{"formula": "Nb1 P2 Sc1 V2", "sg": "I4mm, no. 107", "xc": "DFT-r2SCAN", "remark": "without LO-TO splitting", "top optical phonon [cm-1]": 391}
{"formula": "Al3 Ru2", "sg": "I4/mmm, no. 139", "case": "-2% axial strain in the [100] direction", "xc": "PET-OMat-S (machine-learned potential)", "remark": "without LO-TO splitting", "top optical phonon [cm-1]": 383}
{"formula": "LaSH", "sg": "P63/mmc", "xc": "PET-OMat-S (machine-learned potential)", "remark": "without LO-TO splitting", "top optical phonon [cm-1]": 1039}
{"formula": "LaIn", "sg": "Cmcm", "xc": "DFT-HSE06", "remark": "without LO-TO splitting", "top optical phonon [cm-1]": 147}
{"formula": "Ge1 Sc1", "sg": "Cmcm, no. 63", "case": "[001], [100] shear strain component = +3%", "xc": "HISS", "remark": "without LO-TO splitting", "top optical phonon [cm-1]": 290}
{"formula": "Ba1 Ca1 Li2 P2", "sg": "P-3m1, no. 164", "xc": "DFT-PBEsol", "remark": "without LO-TO splitting", "top optical phonon [cm-1]": 419}
{"formula": "Al2 Ga1 V3 Zn6", "sg": "C2/m, no. 12", "case": "under biaxial strain of -1.5% in the (001) plane", "xc": "DFT-PBEsol", "remark": "without LO-TO splitting", "top optical phonon [cm-1]": 378}
{"formula": "C2 Sc3", "sg": "R-3c, no. 167", "xc": "DFT-PBEsol", "remark": "without LO-TO splitting", "top optical phonon [cm-1]": 533}
{"formula": "CaF2-type NiSi2", "xc": "DFT (LDA)", "remark": "without LO-TO splitting", "top optical phonon [cm-1]": 342}
{"formula": "F6 Fe1 Fr1", "sg": "R-3, no. 148", "xc": "DFT-HSE06", "remark": "without LO-TO splitting", "top optical phonon [cm-1]": 685}
{"formula": "ZrHf2CN2", "sg": "Imm2", "xc": "DFT-PBEsol", "remark": "without LO-TO splitting", "top optical phonon [cm-1]": 611}
{"formula": "V6C3N", "sg": "R3", "xc": "DFT-PBEsol", "remark": "without LO-TO splitting", "top optical phonon [cm-1]": 723}
{"formula": "Pt1 S6 Sn1 Ti1", "sg": "P3m1, no. 156", "case": "[1-100], [11-20] shear strain component = +5.4%", "xc": "r²SCAN+D3(BJ)", "remark": "without LO-TO splitting", "top optical phonon [cm-1]": 382}
{"formula": "Hf1 S3 Se7 Zr4", "sg": "P3m1, no. 156", "case": "+3% axial strain in the [11-20] direction", "xc": "rVV10", "remark": "without LO-TO splitting", "top optical phonon [cm-1]": 296}
{"formula": "beta-HgS", "case": "+0.5% axial strain in the [001] direction", "xc": "PBEsol+D3", "remark": "doubtful: the differences between the cells may be largely numerical noise or rounding; without LO-TO splitting", "top optical phonon [cm-1]": 219, "measured": "HgS (F-43m): highest zone-centre phonon = 177 cm⁻¹ (film, optical spectra)"}
{"formula": "Cu1 Ge2 La2 Pd1", "sg": "P-6m2, no. 187", "xc": "DFT-r2SCAN", "remark": "without LO-TO splitting", "top optical phonon [cm-1]": 227}
{"formula": "In2 O7 Si2", "sg": "C2/m, no. 12", "case": "-1% axial strain in the [001] direction", "xc": "SOGGA", "remark": "without LO-TO splitting", "top optical phonon [cm-1]": 1136, "measured": "unstrained In2 O7 Si2 (C2/m): highest zone-centre phonon = 1175 cm⁻¹ (infrared spectroscopy)"}
{"formula": "Ba2 Sc1 Sr1", "sg": "P4mm, no. 99", "xc": "r²SCAN+SOC", "remark": "without LO-TO splitting", "top optical phonon [cm-1]": 146}
{"formula": "Al2 Ba1 O4", "sg": "P6322, no. 182", "case": "-0.75% axial strain in the [1-100] direction", "xc": "B3LYP+SOC", "remark": "without LO-TO splitting", "top optical phonon [cm-1]": 955}
{"formula": "MgZrZn", "sg": "P4/nmm", "case": "+2.4% biaxial strain in the (001) plane", "xc": "DFT-r2SCAN", "remark": "without LO-TO splitting", "top optical phonon [cm-1]": 252}
{"formula": "P1 Sn2 Ti3 Zr3", "sg": "P-62m, no. 189", "xc": "PET-OMat-S (machine-learned potential)", "remark": "without LO-TO splitting", "top optical phonon [cm-1]": 400}
{"formula": "Ag1 Ba2 Cd2 Cu1 S5", "sg": "Cm, no. 8", "case": "(001)-plane biaxial strain: +2.25%, cell clamped out of plane", "xc": "DFT-PBEsol", "remark": "without LO-TO splitting", "top optical phonon [cm-1]": 291}
{"formula": "Si1 V5", "sg": "Cmmm, no. 65", "xc": "DFT-r2SCAN", "remark": "without LO-TO splitting", "top optical phonon [cm-1]": 396}
{"formula": "Cd1 F6 Si1", "sg": "R-3, no. 148", "case": "under biaxial strain of +2% in the (10-10) plane", "xc": "DFT-PBEsol", "remark": "without LO-TO splitting", "top optical phonon [cm-1]": 687}
{"formula": "GaP", "sg": "P42/mnm", "xc": "DFT-r2SCAN", "remark": "without LO-TO splitting", "top optical phonon [cm-1]": 400, "measured": "GaP (F-43m): highest zone-centre phonon = 364.8 cm⁻¹ (far-infrared ellipsometry)"}
{"formula": "SrCaNCl", "sg": "R-3m", "xc": "DFT-HSE06", "remark": "without LO-TO splitting", "top optical phonon [cm-1]": 490}
{"formula": "LiScRhP", "sg": "F-43m", "xc": "DFT-PBEsol", "remark": "without LO-TO splitting", "top optical phonon [cm-1]": 410}
{"formula": "Ti3Mn2Pd", "sg": "P4/mmm", "xc": "DFT-PBEsol", "remark": "without LO-TO splitting", "top optical phonon [cm-1]": 361}
{"formula": "Al1 In3 N1 P3", "sg": "Pmm2, no. 25", "xc": "DFT-PBEsol", "remark": "without LO-TO splitting", "top optical phonon [cm-1]": 471}
{"formula": "Hf1 O2", "sg": "C2/m, no. 12", "xc": "DFT-PBEsol", "remark": "without LO-TO splitting", "top optical phonon [cm-1]": 779, "measured": "Hf1 O2 (monoclinic, P21/c): highest zone-centre phonon = 774 cm⁻¹ (highest Raman-active mode, Raman spectroscopy)"}
{"formula": "Ca1 Ni1 Si2", "sg": "P63/mmc, no. 194", "xc": "DFT-PBEsol", "remark": "without LO-TO splitting", "top optical phonon [cm-1]": 354}
{"formula": "F3 P1", "sg": "Ama2, no. 40", "xc": "r²SCAN+D3(BJ)", "remark": "without LO-TO splitting", "top optical phonon [cm-1]": 844}